Simulation summary

When a neutral Si interstitial in ZnSiN2 (space group P3m1) (36-atom cell) is calculated with HSE06@PBE, the calculated widest gap near the Fermi level is 1.325 eV and the calculated gap between filled and empty levels is 1.325 eV.
We ran DFT (PBEsol) on the neutral point defect V_{Sn} (site 2 of 2) in orthorhombic ordered Sn0.75Ge0.25O2 (space group Immm) (supercell of 24 atoms) (remark: doubtful) and found that its calculated widest gap near the Fermi level is 0.928 eV.
We ran hybrid DFT (HSE06) on the neutral point defect Ti_{Hf} in a sheet of ordered Hf0.75Ti0.25Se2 (supercell of 36 atoms) and found that its calculated widest gap near the Fermi level is 0.863 eV and its calculated gap between filled and empty levels is 0.863 eV.
We ran DFT (PBEsol) on a vanadium-on-Ti substitution (site 1 of 2) in orthorhombic ordered Hf0.25Ti0.75O2 (space group C222) (substitution level 1/9) and found that its calculated widest gap near the Fermi level is 2.118 eV and its calculated gap between filled and empty levels is 0.000 eV.
When the neutral point defect Zn_{Mg} (site 2 of 2) in rhombohedral ordered Mg0.8Zn0.2O (space group R-3m) (supercell of 40 atoms) is calculated with DFT (PBEsol), the calculated widest gap near the Fermi level is 3.260 eV and the calculated gap between filled and empty levels is 3.260 eV.
We ran RPBE on a neutral Ni vacancy in NiO (space group R-3m) (28-atom cell) and found that its calculated widest gap near the Fermi level is 0.443 eV and its calculated gap between filled and empty levels is 0.000 eV. In experiments on undoped NiO (R-3m), the band gap is 4.0 eV (powder, O K-edge x-ray emission and absorption).
When trigonal potassium hexafluoroplatinate(IV) (K2PtF6) (space group P-3) is calculated with DFT (PBE), the calculated widest gap near the Fermi level is 2.644 eV and the calculated gap between filled and empty levels is 2.644 eV.
When the neutral point defect S_{W} in a sheet of WSSe (supercell of 36 atoms) is calculated with HSE06@PBE, the calculated widest gap near the Fermi level is 1.007 eV, the calculated gap between filled and empty levels is 0.543 eV, the net spin moment of the cell is 2 μB and the largest spin moment on one atom is 0.120 μB.
We ran DFT (PBEsol) on rock-salt KCl (space group Fm-3m) and found that its calculated widest gap near the Fermi level is 5.149 eV and its calculated gap between filled and empty levels is 5.149 eV. Measurements on KCl (Fm-3m) find a band gap of 8.5 eV (NaCl type).
When rhombohedral ordered Sc0.5Al0.5N (space group R3m) is calculated with DFT (PBE), the calculated widest gap near the Fermi level is 3.000 eV and the calculated gap between filled and empty levels is 3.000 eV.
We ran HSEsol on Sc substituting for Al (site 3 of 3) in AlGaN2 (space group P3m1) (1 in 12) and found that its calculated widest gap near the Fermi level is 3.941 eV and its calculated gap between filled and empty levels is 3.941 eV.
We ran MS2 on the point defect Br_{S} in 2H-LiNbS2 (x_Br = 25%) and found that its calculated widest gap near the Fermi level is 0.382 eV and its calculated gap between filled and empty levels is 0.000 eV.
We ran PBE+U on monoclinic potassium chromite (KCrO2) (space group C2/m) and found that its calculated widest gap near the Fermi level is 3.256 eV and its calculated gap between filled and empty levels is 3.256 eV.
We ran hybrid DFT (HSE06) on S substituting for Se (next to 3 Cd and 1 Mn) in CdMnSe2 (space group Cm) (1 in 16) and found that its calculated widest gap near the Fermi level is 2.064 eV, its calculated gap between filled and empty levels is 2.064 eV, its net spin moment of the cell is 0.000 μB and its largest spin moment on one atom is 4.399 μB.
When the point defect Cl_{S} in 1T-hafnium disulphide (substitution level 1/18) is calculated with vdW-DF-cx, the calculated widest gap near the Fermi level is 0.885 eV and the calculated gap between filled and empty levels is 0.000 eV. As measured, undoped HfS2 (1T, CdI2-type, P-3m1) has a band gap of 1.99 eV (300 K, optical absorption).
We ran DFT (PBEsol) on InGaO3 II and found that its calculated widest gap near the Fermi level is 1.489 eV and its calculated gap between filled and empty levels is 1.489 eV. In the lab, InGaO3 (β-Ga2O3 type, C2/m) shows a band gap of 3.3 eV (approximate).